DFT results

Compound	Symmetry	Case	Theory	Remark	Result	measured
cubic PdMo3	Pm-3m, No. 221	lattice fixed to that of Mo3Ni	PBE	doubtful	Fermi velocity averaged over the Fermi surface 6.048 10⁵ m/s	-
orthorhombic W4Nb	Fmmm, No. 69	-2% [010] uniaxial strain	PET-OMat-S (machine-learned potential)	-	strain energy 6.219 meV atom⁻¹; tension-positive uniaxial stress -6.088 GPa	-
orthorhombic PZT 50/50	Pmm2, No. 25	-	PBEsol	-	mean electronic dielectric constant ε∞ 6.536; direction-averaged n(0) 2.557	PbZr0.5Ti0.5O3 (alloy, P4mm): refractive index = 2.54 (film, ellipsometry at 633 nm); PbZr0.5Ti0.5O3 (perovskite, P4mm): electronic permittivity = 5.64 (film, spectroscopic ellipsometry)
rhombohedral In8P7As	R3, No. 146	-2.4% [0001] uniaxial strain	PBEsol	-	atomic volume 23.0 A^3/atom	-
tetragonal AlRuLa2O6	P4/mmm, No. 123	-	PBE	-	DOS within ~0.2 eV of EF 0.310 states/eV per atom; electron spin polarization in an energy window around EF -19.67 %	-
monoclinic Hf2SiGeO8	P2/m, No. 10	-	PBEsol	-	atomic volume 10.5 A^3/atom	-
fluorite-type silica	-	-	LDA	doubtful: it includes the strain energy of another functional's geometry	structural energy difference relative to the Ima2 form 1090 meV atom⁻¹	-
Th2SbN2	I4/mmm	-3% biaxial strain in the (001) plane	LDA	-	DOS within ~0.2 eV of EF 0.179 states/eV per atom	-
tetragonal GaY2N3	I4/mmm, No. 139	-	r2SCAN	-	calculated smallest direct gap 1.252 eV	-
TiIn	P4/mmm	-	PBEsol	-	DOS within ~0.2 eV of EF 0.860 states/eV per atom; Fermi velocity averaged over the Fermi surface 3.539 10⁵ m/s	-
ZrTi3S8	C222	-	SevenNet-l3i5 (machine-learned potential)	-	lowest q = 0 optical phonon frequency ν_opt (minus sign if imaginary) -93.16 cm⁻¹	-
triclinic Zr3Ge3Si6N16	P1, No. 1	-	r2SCAN	doubtful	direction-averaged hole mass mh (harmonic mean) 2.466 m₀	-